First-principles data

At the EAM (force field) level, θ-Al2Cu (space group I4/mcm) shows a bulk modulus of 134 GPa. Experimentally, Al2Cu (I4/mcm) has a bulk modulus of 117 GPa (powder, equation of state fit). According to DFT (PBEsol), TaZnAl2 (space group P4/mmm, No. 123) has a bulk modulus of 138 GPa. At the DFT (PBEsol) level, Ba2IrZnO6 (space group Fm-3m, No. 225) shows a bulk modulus of 142 GPa. According to MACE-MPA-0 (machine-learned potential), SrNi2SiGe (space group I4mm, No. 107) has a bulk modulus of 62 GPa. At the MACE-MPA-0 (machine-learned potential) level, SrPbHgO2Cl2 (space group Cm, No. 8) shows a bulk modulus of 35 GPa. At the DFT (PBEsol) level, LuCl3 (space group P63/m) (on the lattice of NpCl3) shows a bulk modulus of 23 GPa. According to CHGNet 0.3.0 (machine-learned potential), CdSc2O4 (space group Fd-3m, No. 227) (at 4 GPa) has a bulk modulus of 150 GPa. According to DFT (PBEsol), Hf2CrNi (space group P4/mmm, No. 123) (on the lattice of Hf2CrPt) has a bulk modulus of 118 GPa. At the PET-OMat-S+D3(BJ) (machine-learned potential) level, Sn4TiS4Se6 (space group P3m1, No. 156) shows a bulk modulus of 37 GPa. According to PET-OMAD-S (machine-learned potential), Sr8AgN4 (space group R-3m, No. 166) has a bulk modulus of 24 GPa. According to DFT (r2SCAN), Ag2Sn3Pb (space group Pn-3m, No. 224) has a bulk modulus of 59 GPa. According to SevenNet-l3i5 (machine-learned potential), Cs2CaSnO4 (space group P2/m, No. 10) has a bulk modulus of 71 GPa. At the MACE-MPA-0 (machine-learned potential) level, Ti6RhPd (space group Pm-3, No. 200) (on the lattice of V6RhPd) shows a bulk modulus of 228 GPa. According to PET-OMat-S (machine-learned potential), IrRhGe4 (space group P4/mmm, No. 123) has a bulk modulus of 125 GPa. At the MACE-MPA-0 (machine-learned potential) level, ErCu2As2 (space group P-3m1, No. 164) shows a bulk modulus of 98 GPa. At the PET-OMat-S (machine-learned potential) level, RuNi3Al4 (space group P4/mmm, No. 123) shows a bulk modulus of 168 GPa. According to PET-OMat-S (machine-learned potential), NaPdSb (space group P63/mmc, No. 194) has a bulk modulus of 64 GPa. According to DFT (r2SCAN), AgZn5 (space group P-62m, No. 189) has a bulk modulus of 101 GPa. According to MACE-MPA-0 (machine-learned potential), TaCo2Al5 (space group I4/mmm, No. 139) has a bulk modulus of 151 GPa. At the DFT (r2SCAN) level, ScRu2 (space group Fd-3m, No. 227) shows a bulk modulus of 204 GPa. According to MACE-MPA-0 (machine-learned potential), Fe3GaCd2 (space group P4/mmm, No. 123) has a bulk modulus of 117 GPa. At the DFT (PBEsol) level, Sc4CSeS2 (space group Cmme) shows a bulk modulus of 107 GPa. At the hybrid DFT (HSE06) level, YbBiO4 (space group I41/amd, No. 141) (remark: doubtful: the cell is unstable against strain in DFT) shows a bulk modulus of 130 GPa. According to MACE-MPA-0 (machine-learned potential), Sc4AsO4 (space group I4/m, No. 87) has a bulk modulus of 131 GPa. At the DFT (PBEsol) level, hcp Fe shows a bulk modulus of 325 GPa. When Fe (alpha (bcc), Im-3m) is measured, the bulk modulus is 164 GPa (powder, 298 K, X-ray diffraction in diamond anvil cell). According to SevenNet-0 (machine-learned potential), L12 Cu3Au (space group Pm-3m) has a bulk modulus of 141 GPa. In experiments on it, the bulk modulus is 152 GPa. According to MACE-MPA-0+D3(BJ) (machine-learned potential), K2BiSbO4 (space group C2, No. 5) has a bulk modulus of 32 GPa. According to PET-OMat-S (machine-learned potential), CoRh3Bi4S4 (space group R3, No. 146) has a bulk modulus of 108 GPa. According to DFT (PBEsol), MgZnSi (space group P63/mmc, No. 194) has a bulk modulus of 63 GPa. At the hybrid DFT (HSE06) level, LiGeBiS3 (space group P3m1, No. 156) shows a bulk modulus of 45 GPa. According to DFT (PBEsol), MnRhNiGa (space group Pmmm, No. 47) has a bulk modulus of 192 GPa. According to DFT (LDA), chalcopyrite MgGeAs2 (at 0.5 GPa) has a bulk modulus of 62 GPa.